Simulation summary

MACE-MPA-0 (machine-learned potential) run on Zr4AlN3 (space group P6_3/mmc) finished: elastic constant C44 = 112.0 GPa
DFT-LDA run on t-Te, (10-10) biaxial strain, ε = -0.5% (remark: without LO-TO splitting) finished: top optical phonon = 125 cm⁻¹ [measured: unstrained Te (hexagonal (trigonal) tellurium, P3121): highest zone-centre phonon = 141.1 cm⁻¹ (Raman)]
DFT-LDA run on Pt3Fe (space group P4/mmm) finished: lattice constant a = 3.842 Å, lattice constant c = 3.806 Å, density = 18.95 g/cm³, mean distance to the nearest neighbour = 2.704 Å, shortest distance from Fe to its first shell of neighbours = 2.704 Å, longest distance from Fe to its first shell of neighbours = 2.716 Å [measured: Pt3Fe (isoferroplatinum, Pm-3m): density = 18.42 g/cm³ (calculated from X-ray cell)]
GGA-PBEsol run on Sn2F3I (space group Cmcm), ε_[100] = +1%, uniaxial finished: longest distance from I to its first shell of neighbours = 3.793 Å, mean transverse strain = -0.272 %
RPBE run on beta-Li2SO4, ε_[010] = -2%, uniaxial finished: energy relative to the unstrained cell = 0.823 meV/atom, uniaxial stress, positive in tension = -1.001 GPa
DFT-LDA run on δ-TiN finished: bulk modulus = 315 GPa [measured: bulk modulus = 282 GPa (powder, radial X-ray diffraction in a diamond-anvil cell at 54.7 degrees)]
PBE+D3 run on AuBr (space group P4_2/ncm) finished: hole mass (harmonic mean over directions) = 0.745 m_e
rVV10 run on SnPbGe2Se4 (space group Pm), (001) biaxial strain, ε = +0.75% finished: lattice constant a = 4.557 Å, lattice constant b = 4.180 Å, lattice constant c = 11.62 Å, density = 5.904 g/cm³, mean distance to the nearest neighbour = 2.731 Å, shortest distance from Se to its first shell of neighbours = 2.583 Å
GGA-PBE run on Pb4Ti2Sb2O13 (space group Imm2), (100) biaxial strain, ε = -0.75% finished: calculated band gap = 1.31 eV
MACE-MPA-0 (machine-learned potential) run on SrEuCuO4 (space group I4mm) finished: shear modulus (Hill average) = 61.05 GPa, Young's modulus (Hill average) = 157.4 GPa, elastic constant C11 = 199.8 GPa, elastic constant C12 = 68.24 GPa, elastic constant C13 = 91.13 GPa, elastic constant C33 = 229.6 GPa
GGA-PBE run on Y2ScAlO6 (space group I4/m) finished: mean electron mass = 0.81 electron masses
WC run on Ba2ZrSnO6 (space group P4/mmm), (100) biaxial strain, ε = +1.5% finished: calculated smallest direct gap = 1.995 eV [measured: unstrained BaZr0.5Sn0.5O3 (alloy, Pm-3m): band gap = 4.2 eV (UV-vis diffuse reflectance at room temperature)]
GGA-PBEsol run on Ga3AlO6 (space group Cm), (010) biaxial strain, ε = -1.5% finished: volume = 10.0 Å³ per atom
GGA-PBEsol run on InGaN2 (space group P-4m2) (remark: without LO-TO splitting) finished: top optical phonon = 611 cm⁻¹
GGA-PBEsol run on stannite Cu2MnSnS4 (space group I-42m), +1% biaxial strain in the (110) plane finished: lattice constant a = 5.421 Å, lattice constant c = 10.79 Å, density = 4.492 g/cm³, mean distance to the nearest neighbour = 2.314 Å, shortest distance from S to its first shell of neighbours = 2.281 Å, longest distance from S to its first shell of neighbours = 2.464 Å [measured: unstrained Cu2MnSnS4 (I-42m): a = 5.548, c = 10.844 Å (single crystal, 293 K, single-crystal X-ray diffraction); unstrained Cu2MnSnS4 (tetragonal, I-42m): density = 4.32 g/cm³ (X-ray density)]
PET-OMat-S (machine-learned potential) run on Sc2InGa2N5 (space group R-3m) finished: shear modulus (Hill average) = 98.87 GPa, Young's modulus (Hill average) = 252.1 GPa, elastic constant C11 = 357.4 GPa, elastic constant C12 = 124.8 GPa, elastic constant C13 = 84.75 GPa, elastic constant C33 = 374.8 GPa
PET-MAD-S 1.6 (machine-learned potential) run on CsCl-type YZn, (111) biaxial strain, ε = +1% finished: energy relative to the unstrained cell = 1.911 meV/atom, mean in-plane stress, positive in tension = 1.300 GPa
r²SCAN run on CaNbO3 (space group Pm-3m), 20 GPa finished: volume = 11.7 Å³ per atom
r²SCAN run on MgGeAs2 (space group R-3m) finished: volume = 19.9 Å³ per atom
GGA-PBEsol run on Hf5Zr2C7 (space group I4/mmm), (001) biaxial strain, ε = -2% finished: strain normal to the (001) plane = 0.807 %
WC run on trigonal LaSc3B4O12, ε_[1-100] = -3%, uniaxial finished: calculated smallest direct gap = 4.360 eV
DFT-LDA run on GeSi7 (space group Amm2), (100) biaxial strain, ε = +1% finished: mean electron mass = 0.32 electron masses
GGA-PBEsol run on Ti2N (space group R-3m) finished: density of states within about 0.2 eV of the Fermi level = 0.803 states/eV per atom, mean Fermi velocity = 3.014 10⁵ m/s, Drude plasma energy (mean over directions) = 4.413 eV, Drude plasma energy (in the basal plane) = 4.216 eV, Drude plasma energy (along c) = 4.783 eV, resistivity times mean free path, ρλ (mean over directions) = 8.763 10⁻¹⁶ Ω m²
GGA-PBE run on MoCoSi (space group F-43m) finished: energy of formation = -0.21 eV per atom
GGA-PBEsol run on NaGeI3 (space group R3m) finished: hole mass (harmonic mean over directions) = 0.084 m_e
DFT-LDA run on ZrSi5N8 (space group Pm) finished: calculated band gap = 2.64 eV
r2SCAN+D3(BJ) run on CuSn3O4 (space group P4mm), (001) biaxial strain, ε = -0.8% finished: strain normal to the (001) plane = 0.782 %
PET-OMAD-S (machine-learned potential) run on NiCu2Zn (space group P4/mmm), 4.5 GPa finished: volume = 11.1 Å³ per atom [measured: NiCu2Zn (P4/mmm) at ambient pressure: volume = 12.01 Å³/atom (diffraction)]
GGA-PBEsol run on Cr2ZrTiN4 (space group Pmm2), ε_[010] = +1%, uniaxial finished: lattice constant a = 3.045 Å, lattice constant b = 4.315 Å, lattice constant c = 5.861 Å, density = 6.451 g/cm³, mean distance to the nearest neighbour = 2.071 Å, shortest distance from N to its first shell of neighbours = 2.027 Å
r²SCAN run on Mg2InVO6 (space group Cc), biaxially strained by +3% in the (001) plane, cell otherwise fixed finished: mean distance to the nearest neighbour = 1.920 Å, shortest distance from O to its first shell of neighbours = 1.708 Å, longest distance from O to its first shell of neighbours = 2.149 Å
SevenNet-0 (machine-learned potential) run on Ag3Zn3AlSn (space group Pm) finished: lowest optical phonon at the zone centre (negative if imaginary) = 35.67 cm⁻¹
r2SCAN+rVV10 run on CrCl6 (space group Im-3m), at the lattice parameters of MoCl6 finished: largest spin moment on one atom = 1.481 μB